DFT results

G0W0 with spin-orbit coupling predicts that Ag2HgGeSe3S [Cm] has a theoretical E<sub>g</sub> of 0.73 eV.

hybrid DFT (HSE06) predicts that CuFeO3 [R-3] has a theoretical E<sub>g</sub> of 1.52 eV.

hybrid DFT (HSE06) predicts that Li<sub>4</sub>CaB<sub>2</sub>O<sub>6</sub> [Pnnm] has a theoretical E<sub>g</sub> of 6.65 eV.

hybrid DFT (HSE06) gives Te<sub>2</sub>Se [P6<sub>3</sub>mc] (remark: without spin-orbit coupling) a theoretical E<sub>g</sub> of 0.54 eV.

hybrid DFT (HSE06) predicts that LiCr<sub>2</sub>P<sub>3</sub>O<sub>12</sub> [Cc] has a theoretical E<sub>g</sub> of 1.88 eV.

Experiment gives TlInSe2 (I4/mcm) a band gap of 1.22 eV (single crystal, 300 K, indirect). hybrid DFT (HSE06) gives tetragonal thallium indium diselenide a theoretical E<sub>g</sub> of 1.11 eV.

hybrid DFT (HSE06) gives CaNaBr<sub>3</sub> [R-3] a theoretical E<sub>g</sub> of 5.79 eV.

hybrid DFT (HSE06) gives LiAsTeO<sub>6</sub> [P-31c] a theoretical E<sub>g</sub> of 4.70 eV.

hybrid DFT (HSE06) gives In<sub>5</sub>As<sub>3</sub>S<sub>3</sub> [Cm] a theoretical E<sub>g</sub> of 1.50 eV.

In the lab, Ir2Sc (Fd-3m) shows a band gap of 0 eV (a metal, no gap). DFT (r2SCAN) predicts that C15 Ir<sub>2</sub>Sc [Fd-3m] has a theoretical E<sub>g</sub> of 0.00 eV.

r2SCAN+U predicts that potassium iron(III) pyrophosphate (KFeP<sub>2</sub>O<sub>7</sub>) [P2<sub>1</sub>/c] has a theoretical E<sub>g</sub> of 2.88 eV.

r2SCANh gives ordered Sn<sub>0.5</sub>Ge<sub>0.5</sub>O<sub>2</sub> [P-42<sub>1</sub>m] a theoretical E<sub>g</sub> of 2.93 eV.

r2SCAN+rVV10 predicts that InNi<sub>2</sub>Ti<sub>2</sub> [P4<sub>2</sub>/mnm] has a theoretical E<sub>g</sub> of 0.00 eV.

hybrid DFT (HSE06) predicts that wurtzite-derived MoZn<sub>3</sub>N<sub>4</sub> has a theoretical E<sub>g</sub> of 3.29 eV.

hybrid DFT (HSE06) predicts that perovskite scandium chromite has a theoretical E<sub>g</sub> of 4.35 eV.

hybrid DFT (HSE06) gives GdInO3 [P63cm] a theoretical E<sub>g</sub> of 3.44 eV.

r2SCAN+rVV10 gives CoCaB [P4/nmm] a theoretical E<sub>g</sub> of 0.00 eV.

In the lab, Ta2C (hexagonal) shows a band gap of 0 eV (metallic, no gap). DFT (r2SCAN) gives tantalum hemicarbide (Ta<sub>2</sub>C) [Pbcn] a theoretical E<sub>g</sub> of 0.00 eV.

DFT (r2SCAN) gives AuCu3-type ScIn3 [Pm-3m] a theoretical E<sub>g</sub> of 0.00 eV.

hybrid DFT (HSE06) predicts that LiSiB [P6<sub>3</sub>mc] has a theoretical E<sub>g</sub> of 1.30 eV.

DFT (r2SCAN) gives ilmenite-type potassium metaantimonate a theoretical E<sub>g</sub> of 3.60 eV.

Measurements on Bi2Ga4O9 (Pbam) find a band gap of 2.75 eV (powder). hybrid DFT (HSE06) gives Bi2Ga4O9 [Pbam] a theoretical E<sub>g</sub> of 4.24 eV.

r2SCAN+rVV10 gives Sn<sub>3</sub>BaS<sub>4</sub> [R-3m] a theoretical E<sub>g</sub> of 0.30 eV.

When CuTaO3 (R-3c) is measured, the band gap is 2.23 eV (powder, diffuse reflectance). hybrid DFT (HSE06) gives CuTaO3 [C2/m] a theoretical E<sub>g</sub> of 2.88 eV.

hybrid DFT (HSE06) predicts that GaZn<sub>2</sub>CuTe<sub>4</sub> [I-42m] has a theoretical E<sub>g</sub> of 1.70 eV.

DFT (r2SCAN) predicts that Co3N [P6322] has a theoretical E<sub>g</sub> of 0.00 eV.

HSE06 with spin-orbit coupling gives Hg2SnSiAs4 [I-4] a theoretical E<sub>g</sub> of 0.00 eV.

r2SCAN+rVV10 gives Al2AsP [P-4m2] a theoretical E<sub>g</sub> of 1.54 eV.

hybrid DFT (HSE06) gives Ba<sub>3</sub>Sb<sub>2</sub>O [Pbam] a theoretical E<sub>g</sub> of 0.91 eV.

DFT (r2SCAN) predicts that Ga<sub>3</sub>MgSc<sub>4</sub> [R-3m] has a theoretical E<sub>g</sub> of 0.00 eV.

Experiment gives ScNiSb (F-43m) a band gap of 0.38 eV (Arrhenius fit of resistivity). hybrid DFT (HSE06) gives half-Heusler ScNiSb [F-43m] a theoretical E<sub>g</sub> of 0.39 eV.

HSE06+D3 predicts that AlInTeS<sub>2</sub> [Cmc2<sub>1</sub>] has a theoretical E<sub>g</sub> of 2.00 eV.